When TaS2 (P-3m1) is measured, the work function is 5.2 eV. Within PBE+D3(BJ), a two-dimensional structure of 1T-TaS2 (P-3m1, No. 164) (layer count 2) is found to have a work function of 5.1 eV. Mo2Ti (010) (Fmmm, No. 69) (9.1-Å-thick slab) was studied in r2SCAN+rVV10, where its work function equals 4.7 eV.